Calculated properties

Crystal; Space group; Functional; Remark; Result; measured
zinc-blende CuCl; F-43m; rev-vdW-DF2; -; TO phonon frequency at Γ 148 1/cm; zone-centre TO phonon = 161 cm⁻¹ (zincblende)
atokite (SnPd3); -; optB88-vdW; -; formation energy -0.48 eV atom⁻¹; -
cubic AlN; F-43m, cubic; LDA; without LO-TO splitting; ω_max(Γ) 664 1/cm; AlN (F-43m): highest zone-centre phonon = 646 cm⁻¹ (film, infrared spectroscopic ellipsometry)
rhombohedral AsI3; R-3, rhombohedral; HSE06; -; formation energy -0.21 eV atom⁻¹; formation enthalpy = -58.2 kJ/mol (D0_5, trigonal, 298 K)